DFT results

LDA run on trigonal SnBi4Te7 [No. 164], +0.75% biaxial strain in the (0001) plane finished: volume = 33 Å³ per atom
PBE run on rhombohedral Hf2CN [No. 166] finished: volume = 12 Å³ per atom
PET-MAD-S 1.6 (machine-learned potential) run on In4AlGa3N7Sb [Pm] finished: volume = 15 Å³ per atom
vdW-DF-cx run on hexagonal ordered Cd0.5Zn0.5S [No. 187] finished: volume = 25 Å³ per atom
PBEsol run on trigonal YbIn2Sb2 [No. 164] finished: volume = 30 Å³ per atom
PBE run on cubic NbAg3 [No. 221] finished: volume = 18 Å³ per atom
PET-OMat-S (machine-learned potential) run on orthorhombic ordered Ta1.5Nb0.5Se8I [No. 22] finished: volume = 29 Å³ per atom
PBE run on trigonal InNO4 [No. 154], -2% uniaxial strain along [11-20] finished: volume = 10 Å³ per atom
PBEsol run on PbLaScO4 [I4mm] finished: volume = 15 Å³ per atom
PBEsol run on cubic KCdF3 [No. 221] finished: volume = 17 Å³ per atom [experiment: KCdF3 (Pnma): volume 16.13 Å³/atom (diffraction)]
MACE-MPA-0 (machine-learned potential) run on rhombohedral ScZnAlO4 [No. 160] finished: volume = 12 Å³ per atom
PET-MAD-S 1.6 (machine-learned potential) run on orthorhombic Sr2Ti2O3Se3 [No. 65], at 6 GPa finished: volume = 17 Å³ per atom
LDA run on NiAs-type PtBi finished: volume = 22 Å³ per atom [experiment: volume 22.13 Å³/atom (diffraction)]
PBEsol run on monoclinic ordered ZnTe0.25Se0.25S0.5 [No. 8] finished: volume = 22 Å³ per atom
PBE+D3(BJ) run on TaWS2Se2 [P3m1] finished: volume = 19 Å³ per atom
AM05 run on ScTaO4 [P-4m2] finished: volume = 10 Å³ per atom
CHGNet 0.3.0 (machine-learned potential) run on GeSiO4 [C2], +3% uniaxial strain along [001] finished: volume = 17 Å³ per atom
SevenNet-l3i5 (machine-learned potential) run on trigonal ordered CdS0.5Se0.5 [No. 156], +1.5% biaxial strain in the (0001) plane finished: volume = 29 Å³ per atom
PBEsol run on orthorhombic ordered Sb0.5P1.5Ga0.5Al0.5 [No. 44] finished: volume = 23 Å³ per atom
PBEsol+D3(BJ) run on orthorhombic Ba2ZnBi2 [No. 72], +1.5% biaxial strain in the (010) plane finished: volume = 36 Å³ per atom [experiment: unstrained Ba2ZnBi2 (Ibam): volume 36.96 Å³/atom (200 K, diffraction)]
PET-MAD-S 1.6 (machine-learned potential) run on tetragonal Ta3Ru2 [No. 123] finished: volume = 16 Å³ per atom
PBEsol run on orthorhombic ordered Ba0.5Sr0.5ZrO3 [No. 38] finished: volume = 14 Å³ per atom
LDA run on K2Te [Fm-3m] finished: volume = 41 Å³ per atom [experiment: volume 45.15 Å³/atom (diffraction)]
PBE run on rock-salt TlCl [Fm-3m] finished: volume = 35 Å³ per atom [experiment: TlCl (Pm-3m): volume 29.68 Å³/atom (diffraction)]